Simulation summary

| formula | space group | system | lab value | theory | volume [Å³/atom] |
|---|---|---|---|---|---|
| clinoenstatite (MgSiO3) | P21/c | +2.4% uniaxial strain along [100] | unstrained MgSiO3 (P21/c): volume = 10.39 Å³/atom (diffraction) | rigid-ion Morse (force field) | 10.8 |